Simulation summary

With HSE06 hybrid DFT, we obtain for Bi4Te3O4 in Amm2 an average volume per atom of 22.0 Å³ per atom.

Calculations on TiNbGaAl in Pmmm with r2SCAN+SOC yield an average volume per atom of 16.0 Å³ per atom.

Calculations on PtFeSrP2 in I-4m2 with r2SCAN meta-GGA yield an average volume per atom of 17.9 Å³ per atom.

Calculations on BaZn2GeSn in I4mm with r2SCAN meta-GGA yield an average volume per atom of 23.8 Å³ per atom.

Calculations on CsRbCdZnF6 in F-43m with DFT (PBEsol) yield an average volume per atom of 15.8 Å³ per atom.

With HSE06 hybrid DFT, we obtain for CuK2As in Cmcm an average volume per atom of 28.5 Å³ per atom.

With r2SCAN meta-GGA, we obtain for Ga4PAs2Sb in Pmm2 an average volume per atom of 23.5 Å³ per atom.

Calculations on B4N2PAs in P3m1 (at 12 GPa) with TM yield an average volume per atom of 8.7 Å³ per atom.

With GFN1-xTB (tight binding), we obtain for GeSn in Pmna an average volume per atom of 28.3 Å³ per atom.

With HSE06 hybrid DFT, we obtain for chalcopyrite CdSnAs2 in I-42d an average volume per atom of 28.3 Å³ per atom.

Calculations on SrS2 in C2/c with PET-MAD-S 1.6 (machine-learned potential) yield an average volume per atom of 25.8 Å³ per atom.

With rev-vdW-DF2, we obtain for NiScSi in P-62m an average volume per atom of 14.5 Å³ per atom. Experimentally, NiScSi (Pnma) has a volume of 14.81 Å³/atom (diffraction).

Calculations on ScMo2Al4 in I4/mmm with r2SCAN meta-GGA yield an average volume per atom of 16.5 Å³ per atom.

Calculations on Ta2Hf5 in I4/mmm with HSE06 hybrid DFT yield an average volume per atom of 21.6 Å³ per atom.

With DFT (PBEsol), we obtain for Ga2Cu2STe3 in C2 (+1% biaxial strain in the (001) plane) an average volume per atom of 24.6 Å³ per atom.

With HSE12, we obtain for V4NbSc in F-43m an average volume per atom of 15.8 Å³ per atom.

With r2SCAN+rVV10, we obtain for CuCoMn2Y2Ge4 in C222 an average volume per atom of 16.9 Å³ per atom.

Calculations on MgGeAs2O8 in C2/m with DFT (PBEsol) yield an average volume per atom of 11.4 Å³ per atom.

Calculations on Rh2CoAl4 in R-3m with r2SCAN+rVV10 yield an average volume per atom of 14.0 Å³ per atom.

Calculations on Sn4Ni3 in C2/m (at 15 GPa) with PET-OMat-S (machine-learned potential) yield an average volume per atom of 16.2 Å³ per atom. Experimentally, Sn4Ni3 (C2/m) at ambient pressure has a volume of 17.86 Å³/atom (diffraction).

Calculations on ZrHfAsN in R3m with DFT (PBEsol) yield an average volume per atom of 15.2 Å³ per atom.

Calculations on Ga2In3AsSb4 in R3m (-0.75% uniaxial strain along [0001]) with DFT-LDA yield an average volume per atom of 30.0 Å³ per atom.

Calculations on WGe2 (tungsten digermanide) in I4/mmm (+1.5% uniaxial strain along [100]) with BEEF-vdW yield an average volume per atom of 15.6 Å³ per atom.

Calculations on GaPdIr2 in P4/mmm with optB86b-vdW yield an average volume per atom of 14.4 Å³ per atom.

With rev-vdW-DF2, we obtain for AgRh2Ti3 in P4/mmm an average volume per atom of 15.5 Å³ per atom.

Calculations on Zr2IClBr4 in Pm with r2SCAN+D3(BJ) yield an average volume per atom of 32.3 Å³ per atom.

With GFN1-xTB (tight binding), we obtain for Ga3BAs4 in R3m an average volume per atom of 21.2 Å³ per atom.

Calculations on GaNb5 in P2/m with DFT (PBEsol) yield an average volume per atom of 17.0 Å³ per atom.

Calculations on Sn2Pb3Si3 in Amm2 with DFT-LDA yield an average volume per atom of 28.8 Å³ per atom.

With r2SCAN+D4, we obtain for CdLiNaO2 in P3m1 (+1.5% biaxial strain in the (11-20) plane) an average volume per atom of 12.5 Å³ per atom.

With r2SCAN meta-GGA, we obtain for NbTaBaO6 in Cm (+1.5% uniaxial strain along [001]) an average volume per atom of 15.8 Å³ per atom.

Calculations on Pd2V in Immm with rev-vdW-DF2 yield an average volume per atom of 14.3 Å³ per atom. As measured, it has a volume of 14.18 Å³/atom (diffraction).